Simulation summary

HfS3 (hafnium trisulfide) (P21/m), uniaxial [100] strain of +2%
functional: DD-RSH-CAM
theoretical band gap: 2.18 eV
lab value: unstrained HfS3 (P21/m): band gap 1.95 eV

RbBrF2 (R-3m), under biaxial strain of -2.25% in the (0001) plane, other dimensions fixed
functional: vdW-DF3-opt1
theoretical band gap: 2.66 eV

CsRb3I8 (Cm)
functional: DSH
theoretical band gap: 2.10 eV

YHfSb (I4/mmm)
functional: HSE06
theoretical band gap: 0.00 eV

TiV2MoN4 (P3m1)
functional: HSE06
theoretical band gap: 0.00 eV

CaTiO3 (R3c)
functional: GW (G0W0 from HSE06)
theoretical band gap: 4.99 eV
lab value: CaTiO3 (Pnma): band gap 3.2 eV (powder, 295 K, UV-vis absorption)

Hf2In2N (R-3m)
functional: MS-B86bl
theoretical band gap: 0.00 eV

CuAuIn4 (P4/mmm)
functional: HSEsol+SOC
theoretical band gap: 0.00 eV